First-principles data

Ge1 Si2 Sn1 (P3m1), +1.5% biaxial strain parallel to (0001) by PBE -> strain normal to the (0001) plane -0.433 %
cubic GaP, (110) biaxial strain, ε_∥ = +2%, ε_⊥ = 0 by PET-OMAD-S (machine-learned potential) (remark: without LO-TO splitting) -> highest zone-center phonon frequency 333 cm-1; vs expt.: unstrained GaP (F-43m): highest zone-centre phonon = 364.2 cm⁻¹ (far-infrared ellipsometry)
Ga2 Se1 Te1 (P-3m1), -3.6% strain along the [0001] axis, no transverse cell relaxation by HSE06 -> calculated band gap 0.8 eV; vs expt.: GaTe0.5Se0.5 (alloy, monoclinic, C2/m): band gap = 1.8 eV (nanostructure, photoluminescence)
CoPd (P-6m2) by EAM (force field) -> volume 13 Å³/atom
Ba2 O6 Ti1 Zr1 (P4/mmm), [100] axis strained uniaxially by -2% by r²SCAN -> mean electron effective mass 0.65 m_e
Bi1 In2 Sb1 Te4 (C2/m) by PET-MAD-S 1.6 (machine-learned potential) -> bulk modulus 31 GPa
Co1 Fe3 Ni8 (Pmmm) by PBEsol -> longest distance from Co to its first shell of neighbours 2.470 Å
NbN (Fm-3m) by LDA -> formation energy -1.4 eV/atom; vs expt.: NbN (phase not stated): formation enthalpy = -56.2 kcal/mol (298 K)
Ge2 Ni1 Pt1 (Pmc2_1), -3% strain along the [001] axis, no transverse cell relaxation by PBEsol -> mean distance to the nearest neighbour 2.374 Å, shortest distance from Ge to its first shell of neighbours 2.353 Å, longest distance from Ge to its first shell of neighbours 2.856 Å
La1 Nb1 O4 (P-4m2), in the unit cell of YNbO4 by PBE -> lowest optical phonon at the zone centre (negative if imaginary) -232.2 cm⁻¹
Cu1 Mn1 N2 Rb1 (P-4m2) by MACE-MPA-0 (machine-learned potential) -> lowest optical phonon at the zone centre (negative if imaginary) 44.38 cm⁻¹
La2 Lu1 O7 Ta1 (Cmmm) by SevenNet-0+D3(BJ) (machine-learned potential) -> formation energy -3.4 eV/atom
T2-MgAl2C2 by rSCAN -> volume 11 Å³/atom; vs expt.: volume = 11.49 Å³/atom (298 K, diffraction)
Cl1 Rb1 (Pm-3m), +2.4% biaxial strain parallel to (110) by rSCAN -> calculated band gap 5.6 eV; vs expt.: unstrained Cl1 Rb1 (NaCl type, Fm-3m): band gap = 8.2 eV
Mo1 S2 Se2 W1, isolated sheet, +0.8% uniaxial strain along the shortest lattice vector by PBE -> electron affinity 4.0 eV
Ge1 Si7 (Amm2), in the unit cell of SnSi7 by PBEsol -> lowest optical phonon at the zone centre (negative if imaginary) 94.45 cm⁻¹
As1 In2 P1 (P-4m2), [001] axis strained uniaxially by +2.25% by PBEsol -> volume 27 Å³/atom
N8 Nb1 Ti7 (C2/m) by PBEsol -> density of states within about 0.4 eV of the Fermi level 0.417 states/eV per atom, shear modulus (Hill average) 193.7 GPa, Young's modulus (Hill average) 479.4 GPa
Lu3La3Ga2O10 (Fmm2) by HSE06 -> calculated band gap 1.4 eV
In2Al2As3P (Pm) by HSE06@PBE -> calculated band gap 1.4 eV
HfSSe (P3m1), -1.5% biaxial strain in the (0001) plane by PBE+D3(BJ) -> volume 22 Å³/atom
Co2 Cu1 Ru1 (Cm), +1.5% biaxial strain parallel to (100) by SevenNet-0 (machine-learned potential) -> volume 12 Å³/atom
GaAl3O6 (R3), -2.4% biaxial strain in the (0001) plane by HSE06@PBE -> calculated smallest direct gap 6.743 eV; vs expt.: GaAl3O6 (alloy, R-3c): band gap = 7.88 eV (film, XPS energy-loss onset)
Bi1 Sb1 Se3, isolated sheet, ε_biax = +2.4% in plane by PBE -> mean electron effective mass 0.11 m_e
B2 I8 Zn1 (P-3m1) by PBE+D3(BJ) -> formation energy -0.2 eV/atom
TeI2 (P42/mnm) by LDA (remark: doubtful) -> mean electron effective mass 0.58 m_e
O5 Ta1 V1 (P2_1/m), (100) biaxial strain, ε_∥ = +2%, ε_⊥ = 0 by PBE -> energy relative to the unstrained cell 13.39 meV/atom, mean in-plane stress, positive in tension 8.145 GPa
Ag1 F2 Li1 (R-3m), -3% strain along the [1-100] axis, no transverse cell relaxation by PBE0@PBE -> calculated band gap 3.9 eV
Ir1 Mo1 (P-6m2) by PBE -> density of states within about 0.2 eV of the Fermi level 0.759 states/eV per atom, mean Fermi velocity 5.873 10⁵ m/s
Mo1 S1 Se1 (P-6m2) by HSE06@PBE -> calculated band gap 1.2 eV; vs expt.: Mo1 S1 Se1 (Janus 1H monolayer, P3m1): optical gap = 1.75 eV (monolayer, 77 K, photoluminescence)
Y2HfNb (Pmm2) by PBEsol -> lattice constant a 3.236 Å, lattice constant b 5.077 Å, lattice constant c 5.881 Å, density 7.721 g/cm³, mean distance to the nearest neighbour 3.028 Å
InVO2 (Fd-3m) by PBE+U -> net magnetic moment 0.5 μB/atom